Calculated properties

Q: What does rev-vdW-DF2 give for C38-type manganese aluminum germanide (+2% biaxial strain in the (110) plane)?
A: The volume is 15.2 Å³ per atom.
As measured, unstrained MnAlGe (P4/nmm) has a volume of 15.15 Å³/atom (diffraction).

Q: What does PET-OMAD-S (machine-learned potential) give for Pb5SSe2Te2 (R3m)?
A: The volume is 29.8 Å³ per atom.

Task: estimate the r2SCAN-L result for Ta3RuCd2 (No. 123).
Answer: volume 18.1 Å³ per atom

Task: estimate the r2SCAN+D3(BJ) result for Ti3Se5Te (P3m1).
Answer: volume 22.7 Å³ per atom

Task: estimate the SCAN result for TiNiCuAl (No. 216).
Answer: volume 12.7 Å³ per atom

Q: What does r2SCAN give for Zn4As2IBr (No. 82) (-1.6% biaxial strain in the (100) plane)?
A: The volume is 25.8 Å³ per atom.

Task: estimate the r2SCAN+rVV10 result for Pb5S2Se2Te (No. 160) (-2% uniaxial strain along [0001]).
Answer: volume 28.6 Å³ per atom

Task: estimate the PBEsol result for MgAu2S4 (I41/a).
Answer: volume 18.8 Å³ per atom

Task: estimate the LDA result for B2 CoGa (Pm-3m) (+1% biaxial strain in the (111) plane).
Answer: volume 11.3 Å³ per atom
Measurements on unstrained CoGa (Pm-3m) find a volume of 11.98 Å³/atom (diffraction).

Q: What does HSE06 give for YO2 (No. 38)?
A: The volume is 12.7 Å³ per atom.
Measurements on YO2 (P21/c) find a volume of 17.16 Å³/atom (diffraction).

Q: What does PBEsol give for γ-germanium nitride?
A: The volume is 10.0 Å³ per atom.

Q: What does LDA give for GeBi2Se4 (No. 166) (at 1.5 GPa)?
A: The volume is 24.8 Å³ per atom.

Task: estimate the PBEsol result for HfSiC2 (No. 186).
Answer: volume 13.1 Å³ per atom

Task: estimate the MS-B86bl result for MoNi2Si3 (No. 160).
Answer: volume 13.6 Å³ per atom

Task: estimate the SevenNet-0+D3(BJ) (machine-learned potential) result for SnBr2I2 (No. 15) (at 1.5 GPa).
Answer: volume 35.7 Å³ per atom

Task: estimate the r2SCAN result for MgCdZn2Te3S (No. 8).
Answer: volume 28.7 Å³ per atom

Q: What does PBEsol give for Hf2CoZnGe2 (No. 156)?
A: The volume is 15.7 Å³ per atom.

Task: estimate the MACE-MPA-0 (machine-learned potential) result for In2SbBi (No. 122).
Answer: volume 37.7 Å³ per atom

Q: What does PET-OMAD-S (machine-learned potential) give for MgCdSSe (No. 160) (-1.5% biaxial strain in the (0001) plane)?
A: The volume is 24.9 Å³ per atom.

Q: What does r2SCAN give for Rb2LiIrI2Br4 (No. 12)?
A: The volume is 33.6 Å³ per atom.

Q: What does PBEsol give for HfGeSi2O8 (No. 71)?
A: The volume is 9.4 Å³ per atom.

Task: estimate the HSE12s result for Zr2N (I41/amd).
Answer: volume 16.2 Å³ per atom

Q: What does r2SCAN give for BeAg2GeS4 (No. 82)?
A: The volume is 19.8 Å³ per atom.

Q: What does PET-MAD-S 1.6 (machine-learned potential) give for AlGaNP (No. 1) (+0.75% uniaxial strain along [100])?
A: The volume is 15.2 Å³ per atom.